lanthanum nickel germanide La2Ni3Ge (P-6m2) | MACE-MPA-0 (machine-learned potential) | c44 26.62 GPa | Poisson's ratio (Voigt–Reuss–Hill average) 0.366 | longitudinal sound velocity vl (polycrystalline) 3.969 km s⁻¹ | vt (polycrystal) 1.827 km s⁻¹ | elastic Debye temperature θD 224.5 K
DyCoSi (P4/nmm) | r2SCAN | atomic volume 17.3 Å3/atom; vs measured: DyCoSi (Pnma): volume 16.86 Å³/atom (diffraction)
HfMn4Zn intermetallic (F-43m) | HSE06 | D(E) averaged from about 0.4 eV below to about 0.4 eV above EF 0.727 states/eV per atom | Γ-point frequency of the computational cell's topmost phonon branch 336.8 1/cm
RbSnBr3 (R-3c) | HSE06 | Γ-point frequency of the computational cell's topmost phonon branch 149.1 1/cm